r2SCAN+rVV10 gives PbV$_2$O$_6$ in C2/m an energy of formation of -2.31 eV/atom. Experimentally, PbV2O6 (Pnma) has a formation enthalpy of -1842 kJ/mol (room-temperature solution calorimetry). the Wannier-Mott model (on r2SCAN's masses and permittivity) gives CsSiI$_3$ in R3m a radius of the exciton by the Wannier-Mott model of 98.1 Å and a binding energy of the exciton by the Wannier-Mott model of 0.009 eV. DFT-r2SCAN predicts that MoReGa$_5$Ge in Cmmm has a lowest plasma frequency of any direction of 1.93 eV, a highest plasma frequency of any direction of 2.27 eV, a Fermi velocity of 2.67 10⁵ m/s, a resistivity times mean free path of 31.0 10⁻¹⁶ Ω m², a resistivity times mean free path, along the best axis of 28.0 10⁻¹⁶ Ω m² and a resistivity times mean free path, along the worst axis of 36.7 10⁻¹⁶ Ω m². DFT-r2SCAN predicts that Ni3InGa2 in P6/mmm has a net moment of 0.00 μB/atom. DFT-HSE06 gives AlPN$_2$ in Cc a net moment of 0.00 μB/atom. G0W0 from r2SCAN (with r2SCAN's spin-orbit coupling added) gives Li$_3$YBi$_2$S$_6$ in P$\bar{3}$m1 a calculated least direct gap by G0W0 with spin-orbit coupling of 1.69 eV and a calculated excess of the least direct gap over the band gap by G0W0 with spin-orbit coupling of 0.02 eV. DFT-r2SCAN gives Zr5Ir3P in P63/mcm a volume of 18.5 Å³/atom. DFT-r2SCAN predicts that NbPd in P4/mmm has a density of 10.27 g/cm³, an energy above competing phases of 36 meV/atom, a cohesive energy of 5.55 eV/atom and a states at Fermi level of 0.79 per eV per atom. phonons alone in r2SCAN, at 300 K gives MoBeB in P$\bar{6}$m2 a mean free path of electrons at 300 K in r2SCAN of 11.7 nm. HSE06, on the structure from r2SCAN, of the electrons alone, at long wavelengths predicts that Na2Zr(BO3)2 in R-3 has a birefringence in HSE06 of 0.132 and a refractive index in HSE06 of 1.705. r2SCAN+rVV10 gives SbB$_3$O$_6$ in C2 (remark: with a line 98% as strong at 384 cm⁻¹) a strongest Raman line between 120 and 400 cm⁻¹ of 186 cm⁻¹. r2SCAN+rVV10, from the Fermi surface predicts that Ca$_7$Zn$_4$Ga$_4$ in Immm has a mean plasma frequency of 3.92 eV. HSE06, of the electrons alone, at long wavelengths gives ThTi$_2$O$_6$ in P$\bar{3}$1m a birefringence of 0.134 and a refractive index of 2.170. DFT-r2SCAN gives LiSr$_2$PdH$_6$ in P4/mmm a volume of 11.3 Å³/atom. r2SCAN+rVV10 predicts that SrSbBr$_2$F$_5$ in P$\bar{1}$ has a net moment of 0.00 μB/atom. DFT-PBE gives Na$_3$PtAu$_2$In$_3$ in P$\bar{6}$2m a density of 8.09 g/cm³, an energy above competing phases of -26 meV/atom, a cohesive energy of 2.81 eV/atom and a states at Fermi level of 0.27 per eV per atom.